First-principles data

We ran MACE-MPA-0 (machine-learned potential) on wurtzite BeS [P63mc] and found that its isotropic shear modulus μ (Hill approximation) is 55.14 GPa, its VRH-averaged elastic modulus E is 142.4 GPa, its c11 is 194.2 GPa, its c12 is 80.82 GPa, its c13 is 62.58 GPa and its c33 is 221.6 GPa. When Pt [Fm-3m] is calculated with r2SCAN, the a-axis length is 3.950 Å, the mass per unit volume is 21.03 g/cm³ and the mean nearest-neighbor separation is 2.793 Å. As measured, Pt (Fm-3m) has a = 3.92 Å (fcc) and a density of 21.5 g/cm³ (cubic, 298 K). We ran LDA (VWN) on GaMn2Pt [Pmmm] (uniaxially strained by +2% along [010]) and found that its DOS within ~0.4 eV of EF is 0.907 states/eV per atom and its largest atomic spin magnetic moment is 2.880 μB. When Al8Pd4Th [I4/mmm] is calculated with PBEsol, the lowest q = 0 optical phonon frequency ν_opt (minus sign if imaginary) is 48.74 cm^-1. When Ni3Sn4 [C2/m] (+0.8% (010) biaxial strain) is calculated with PET-OMAD-S (machine-learned potential), the E(ε) − E(0) is 1.028 meV per atom and the mean in-plane normal stress in the tension-positive convention is 1.185 GPa. We ran PBEsol on CuCrO2 [C2/m] and found that its atomic volume is 10 Å^3/atom. Measurements on CuCrO2 (R-3m) find a volume of 10.91 Å³/atom (diffraction). When cubic O3Re (uniaxially strained by +2% along [001]) is calculated with PBEsol (remark: without LO-TO splitting), the highest phonon wavenumber at q = 0 (without LO–TO splitting) is 716 cm^-1. When BeZnO2 [P3m1] (+1.5% biaxial strain in the (0001) plane) is calculated with PBEsol, the computed bandgap is 2.1 eV.